Calculated properties

KFeCr$_2$O$_8$ (potassium iron chromium oxide) (C2/m) by r2SCAN+rVV10 (remark: not the ground state) -> largest local magnetic moment (spin contribution) 3.987 Bohr magnetons
CdMn$_2$Br$_6$ (cadmium manganese bromide) (P-31m) by BEEF-vdW -> largest local magnetic moment (spin contribution) 4.454 Bohr magnetons
VMoF$_6$ (vanadium molybdenum fluoride) (R-3), (10-10) slab, thickness t = 4.5 Å by HISS -> largest local magnetic moment (spin contribution) 2.007 Bohr magnetons
LaCrS$_3$ (lanthanum chromium sulfide) (Pnma), (001) slab, thickness t = 13.0 Å by PBEsol -> largest local magnetic moment (spin contribution) 2.763 Bohr magnetons
Mg$_3$VO$_4$ (magnesium vanadium oxide) (Pm-3m) by r2SCAN-L -> largest local magnetic moment (spin contribution) 2.513 Bohr magnetons
FeCuSbAsO6 (R3) by HSE06 (remark: doubtful: the cells may be in different spin or electronic states, so their differences needn't come from the stated change) -> largest local magnetic moment (spin contribution) 3.573 Bohr magnetons
LiPVO4F (P-1) by HSE06 (remark: doubtful: differences from other cells or methods may come from unequal k-meshes, smearings or other settings) -> largest local magnetic moment (spin contribution) 1.667 Bohr magnetons
LiLa2ReO6 (P21/c) by r2SCAN+rVV10 (remark: doubtful: differences from other cells or methods may come from unequal k-meshes, smearings or other settings) -> largest local magnetic moment (spin contribution) 1.032 Bohr magnetons
6H-BaFeO$_3$ by HSE06 -> largest local magnetic moment (spin contribution) 4.094 Bohr magnetons
CsCrTe$_2$ (cesium chromium telluride) (C2/m) by vdW-DF-cx -> largest local magnetic moment (spin contribution) 3.240 Bohr magnetons
BaSrCrO$_4$ (barium strontium chromium oxide) (P2$_1$/m) by HSEsol -> largest local magnetic moment (spin contribution) 1.594 Bohr magnetons
HfMoO4 (I41/amd), (110) surface, 7.0 Å film by PBEsol (remark: doubtful: two programs disagree under PBEsol) -> largest local magnetic moment (spin contribution) 1.276 Bohr magnetons
MnV$_2$ZrO$_6$ (manganese vanadium zirconium oxide) (R3) by AM05 -> largest local magnetic moment (spin contribution) 4.370 Bohr magnetons
KCrO$_2$ (potassium chromium oxide) (P6$_3$/mmc) by PBEsol+SOC (remark: not the ground state) -> largest local magnetic moment (spin contribution) 2.830 Bohr magnetons, magnitude of the largest atomic orbital magnetic moment 0.035 Bohr magnetons
wolframite-type NiMoO4 (P2/c) by HSE06 (remark: not the ground state) -> largest local magnetic moment (spin contribution) 1.710 Bohr magnetons; vs experimental value: NiMoO4 (C2/m): ordered moment = 1.62 μB (for Ni, 1.5 K, neutron powder diffraction)
Hf6FeCo2N6 (Fmmm) by HSE06 -> largest local magnetic moment (spin contribution) 1.109 Bohr magnetons
Sc$_2$MnTeO$_8$ (Cmmm) by r2SCAN -> largest local magnetic moment (spin contribution) 2.651 Bohr magnetons
α-TeVO4 (P21/c) by r2SCAN+rVV10 -> largest local magnetic moment (spin contribution) 0.818 Bohr magnetons
AmOCl(100) (P4/nmm), thickness t = 3.9 Å by r2SCAN -> largest local magnetic moment (spin contribution) 6.030 Bohr magnetons
Br6 Cs2 U1 (No. 225) by PBEsol -> largest local magnetic moment (spin contribution) 2.085 Bohr magnetons
CaNi$_2$O$_5$ (calcium nickel oxide) (Pmmn), (100) slab, thickness t = 7.2 Å by PBEsol -> largest local magnetic moment (spin contribution) 0.642 Bohr magnetons
matlockite-type TbOCl(100), thickness t = 3.9 Å by HSE06 -> largest local magnetic moment (spin contribution) 5.866 Bohr magnetons
TbAgTe$_2$ (terbium silver telluride) (P-42$_1$m), (001) slab, thickness t = 9.4 Å by PBEsol (remark: not the ground state) -> largest local magnetic moment (spin contribution) 5.847 Bohr magnetons
Ba$_2$CuGe$_2$O$_7$(100) (P-42$_1$m), thickness t = 4.2 Å by r2SCAN+rVV10 -> largest local magnetic moment (spin contribution) 0.604 Bohr magnetons